Calculated properties

At the PBEsol+D3(BJ) level, Mg₂CdZnS₄ [R3m] shows an atomic volume of 17 Å³ per atom.
According to HSE06, Li₂TiN₂ [P3̄m1] has a theoretical energy gap of 1.9 eV.
At the PET-OMat-S+D3(BJ) (machine-learned potential) level, zinc-blende GaAs [F-43m] shows an atomic volume of 23 Å³ per atom. In experiments on GaAs (F-43m), the volume is 22.59 Å³/atom (diffraction).
At the r2SCAN+SOC level, SrYAgTe3 [Cmcm] shows a formation energy per atom of -1.4 eV per atom.
At the PBEsol level, Ba₂SrAs₂ [P3̄m1] (remark: doubtful: the gap is so narrow that the bands may be inverted) shows a directional harmonic mean hole mass ⟨1/mh*⟩⁻¹ of 0.275 m_0.
According to HSE06, Pt₆AgSb [Fm3̄m] has a ν (Hill average) of 0.390, an isotropic aggregate VP of 4.005 km s⁻¹, a polycrystalline shear wave velocity of 1.699 km s⁻¹ and a Debye temperature (elastic) of 227.3 K.
According to r²SCAN, titanium(IV) oxide(B) [C2/m] (uniaxial strain ε = +1% along [010]) has a unit-cell edge length a of 12.14 Å, a lattice parameter b of 3.771 Å, a unit cell dimension c of 6.544 Å, a ρ_calc of 3.702 g/cc, a mean NN distance of 1.855 Å and a shortest O–neighbor distance in the first coordination shell of 1.764 Å. When TiO2 (C2/m) is measured, a = 12.179, b = 3.741, c = 6.525 Å (powder, diffraction, on the paper's own axes). When unstrained TiO2 (TiO2(B), monoclinic, C2/m) is measured, the density is 3.73 g/cm³.
According to r²SCAN, Mg₃CuS₃Se [Cm] (at the lattice parameters of Mg₃CdS₃Se) has an average DOS within approximately ±0.2 eV of the Fermi level of 0.611 states/eV per atom.